Q: What does SG4 give for Ba3LaTa4Ir4 (I4mm)?
A: The volume is 25.0 Å³/atom.

Q: What does rev-vdW-DF2 give for SbN9 (R-3) (at 2 GPa)?
A: The volume is 13.1 Å³/atom.

Task: estimate the HSE06 result for AuRhGeS4 (Imma) ((100) biaxial strain, ε = -0.75%).
Answer: lattice constant a 7.198 Å, lattice constant b 7.159 Å, lattice constant c 9.889 Å, density 6.527 g/cm³, mean distance to the nearest neighbour 2.365 Å and shortest distance from Au to its first shell of neighbours 2.403 Å

Q: What does MN12-SX give for ZnCN2 (R-3m)?
A: The calculated band gap is 3.44 eV.
As measured, ZnCN2 (I-42d) has a band gap of 4.32 eV (indirect gap).

Task: estimate the r²SCAN+D4 result for C6H18N8O6S2 (P-1) (-3.6% biaxial strain in the (001) plane).
Answer: calculated band gap 3.26 eV

Task: estimate the LDA result for CSe2 (Pna2_1).
Answer: formation energy 0.87 eV/atom

Task: estimate the SevenNet-l3i5 (machine-learned potential) result for FePt6Cd (P4/mmm) (remark: without LO-TO splitting).
Answer: highest zone-center phonon frequency 217 cm-1

Q: What does r2SCAN give for La2PdPtGa4Al8 (I4/mmm)?
A: The elastic constant C33 is 165.5 GPa, the elastic constant C44 is 60.52 GPa, the Poisson's ratio (Hill average) is 0.264, the longitudinal speed of sound in a polycrystal is 5.395 km/s, the transverse speed of sound in a polycrystal is 3.054 km/s and the elastic Debye temperature is 379.8 K.

Task: estimate the r²SCAN+rVV10 result for NbVSSe3 (P3m1) (remark: doubtful).
Answer: formation energy -0.97 eV/atom

Task: estimate the PBEsol result for Nb3TiO8 (Pmmm).
Answer: formation energy -2.77 eV/atom

Q: What does LDA give for CaAs (P-62m)?
A: The volume is 24.7 Å³/atom.
Experiment gives it a volume of 26.39 Å³/atom (diffraction).

Q: What does r2SCAN give for Rb4TiVF10 (C2/m) (remark: doubtful: it includes the strain energy of another functional's geometry)?
A: The formation energy is -3.30 eV/atom.

Task: estimate the HSE06 result for ordered Mg0.5Cd0.5S (P-4m2).
Answer: elastic constant C33 71.65 GPa, elastic constant C44 29.51 GPa, Poisson's ratio (Hill average) 0.352, longitudinal speed of sound in a polycrystal 4.986 km/s, transverse speed of sound in a polycrystal 2.383 km/s and elastic Debye temperature 276.4 K

Q: What does PBEsol give for ZnMn2GeO6 (R3)?
A: The net magnetic moment is 0.20 μB/atom.

Q: What does MACE-MPA-0 (machine-learned potential) give for Co2PtPdNi4 (Pmm2) (remark: without LO-TO splitting)?
A: The highest zone-center phonon frequency is 243 cm-1.

Q: What does r2SCAN give for tetragonal Cu2CdGeSe4 (ε = +2.4% along [110], all other strain components zero)?
A: The mean distance to the nearest neighbour is 2.455 Å, the shortest distance from Cu to its first shell of neighbours is 2.426 Å and the longest distance from Cu to its first shell of neighbours is 2.439 Å.

Task: estimate the PBEsol result for Mg2V2O7 (C2/m).
Answer: hole mass (harmonic mean over directions) 1.972 m_e, shear modulus (Hill average) 44.29 GPa, Young's modulus (Hill average) 117.6 GPa, Poisson's ratio (Hill average) 0.327 and longitudinal speed of sound in a polycrystal 7.238 km/s

Task: estimate the AM05 result for Cd3Al2Se6 (R3).
Answer: calculated smallest direct gap 1.612 eV

Q: What does PBEsol give for chalcopyrite AgAlS2?
A: The calculated smallest direct gap is 1.786 eV.
When it is measured, the band gap is 3.19 eV (single crystal, 300 K, thermoreflectance).

Q: What does PBEsol give for Sc2Co3Ir3B4 (P6/mmm) (+1.12% shear strain between [1-100] and [0001])?
A: The density of states within about 0.4 eV of the Fermi level is 0.547 states/eV per atom, the largest spin moment on one atom is 0.000 μB, the energy relative to the unstrained cell is 0.609 meV/atom and the shear stress is 1.522 GPa.

Q: What does LDA give for TiNiCo2 (P4/mmm) (P = 5 GPa)?
A: The density of states within about 0.2 eV of the Fermi level is 1.208 states/eV per atom, the mean Fermi velocity is 2.171 10⁵ m/s, the spin polarisation near the Fermi level is -8.89 % and the largest spin moment on one atom is 0.464 μB.

Q: What does r2SCAN give for KMoOsO6 (P312) (lattice fixed to that of KCrOsO6) (remark: doubtful: two programs disagree under PBEsol)?
A: The largest spin moment on one atom is 2.054 μB.

Task: estimate the HSE03 result for Pb5CdSeTe5 (P3m1) ((0001) biaxial strain, ε = -1.6%).
Answer: calculated band gap 0.72 eV

Task: estimate the rMS-RPBEl result for Sr2Se3 (P-1).
Answer: mean electron effective mass 0.36 m_e